Simulation summary

When Ca4CsP2As in #123 is calculated with DFT (PBEsol), the formation enthalpy is -0.90 eV per atom. We ran r2SCAN+rVV10 on ZrInLiSe3 in #11 and found that its average volume per atom is 24.6 Å³ per atom. We ran rev-vdW-DF2 on RhGaF6 in #148 and found that its average volume per atom is 11.6 Å³ per atom. We ran rVV10 on PtTe5 in #65 (at 1.5 GPa) and found that its density of electronic states g(E) within roughly 0.2 eV on either side of the Fermi level is 0.361 states/eV per atom. We ran DFT (PBEsol) on In3Ga2AsBi4 in Imm2 and found that its bulk modulus B0 is 41 GPa. When Al2NbC2 in #166 is calculated with PET-OMAD-S (machine-learned potential), the C44 is 38.56 GPa, the Poisson's ratio (Voigt–Reuss–Hill average) is 0.286, the longitudinal sound velocity vl (polycrystalline) is 7.358 km/s, the aggregate shear-wave velocity VS is 4.027 km/s and the θD from elastic constants is 587.8 K. When GaN (zincblende, F-43m) at ambient pressure is measured, the band gap is 3.27 eV (direct). We ran TASK on cubic gallium mononitride (at 6 GPa) and found that its theoretical direct gap Eg,dir is 2.934 eV. In experiments on FePt (P4/mmm), the ordered moment is 2.8 μB (for Fe, by neutron diffraction, on a bulk sample). We ran HSE06 hybrid DFT on L10 iron platinum in #123 and found that its density of electronic states g(E) within roughly 0.2 eV on either side of the Fermi level is 0.414 states/eV per atom, its spin polarization near the Fermi level is -48.00 % and its maximum local spin moment is 3.494 μ_B. When Pt2FeMg in #123 ((001) biaxial strain, ε = +1%) is calculated with revTPSS, the theoretical band gap Eg is 0.00 eV. When ordered SrGa0.5Al0.5 in #160 is calculated with optB88-vdW (remark: doubtful: differences from other cells or methods may come from unequal k-meshes, smearings or other settings; without LO-TO splitting), the highest Γ-point phonon frequency is 295 1/cm. When TiAg2NaF7 in #8 is calculated with DFT (PBEsol) (remark: doubtful), the directionally averaged hole effective mass (harmonic mean) is 5.559 m_0. When Na3TeF in #221 ((001) biaxial strain, ε = -2.4%) is calculated with WC, the elastic strain energy is 5.392 meV/atom and the average of the two in-plane principal stresses (tension taken as positive) is -1.864 GPa.